| compound | space group | case | functional | remark | result | experiment |
|---|---|---|---|---|---|---|
| Nb6MoRh | Cmmm | - | PET-MAD-S 1.6 (machine-learned potential) | - | shear modulus (Hill average) 55.75 GPa; Young's modulus (Hill average) 149.0 GPa; Poisson's ratio (Hill average) 0.337; longitudinal speed of sound in a polycrystal 4.970 km/s; transverse speed of sound in a polycrystal 2.467 km/s; elastic Debye temperature 319.7 K | - |
| ordered HfS1.25Te0.75 | Pm, monoclinic | - | rVV10 | - | energy of formation -1.33 eV/atom | - |
| Zr2Sn | Cmmm, orthorhombic | - | r2SCAN+rVV10 | - | volume 22.1 Å³/atom | - |
| Heusler VRu2Si | - | - | HSE06 hybrid DFT | not the ground state | largest spin moment on one atom 1.127 μB | - |
| RbBaSbCl6 | P312, trigonal | - | DFT-LDA | doubtful: it relaxed to a cell whose proportions differ from the given one's by over 8% | energy of formation -1.91 eV/atom | - |
| Zr2NbN3 | Immm, orthorhombic | - | HISS | - | calculated band gap 0.00 eV | - |
| VCrB2 | Amm2, orthorhombic | - | GAM | - | density of states within about 0.2 eV of the Fermi level 0.535 states/eV per atom; mean Fermi velocity 3.564 10⁵ m/s | - |
| magnesium telluride (MgTe) | F-43m, cubic | uniaxial strain ε = +1% along [110] | HSE06 hybrid DFT | - | calculated smallest direct gap 3.215 eV | unstrained MgTe (F-43m): band gap = 3.5 eV (quoted in the Experimental column of Table 1) |
| ordered W0.5Mo0.5 | Fd-3m, cubic | - | LDA (VWN) | doubtful | mean Fermi velocity 4.759 10⁵ m/s | - |
| ScPtPdIn | F-43m, cubic | under biaxial strain of -3.6% in the (111) plane | mBEEF | - | density of states within about 0.2 eV of the Fermi level 0.428 states/eV per atom; mean Fermi velocity 7.168 10⁵ m/s; energy relative to the unstrained cell 38.62 meV/atom; mean in-plane stress, positive in tension -10.20 GPa | - |
| La2RhAuC | P4/mmm, tetragonal | - | vdW-DF2 | - | density of states within about 0.2 eV of the Fermi level 0.563 states/eV per atom | - |
| YAuOS | Cmme, orthorhombic | - | DFT (PBEsol) | - | shear modulus (Hill average) 38.05 GPa; Young's modulus (Hill average) 100.9 GPa; Poisson's ratio (Hill average) 0.326; longitudinal speed of sound in a polycrystal 4.263 km/s; transverse speed of sound in a polycrystal 2.167 km/s | - |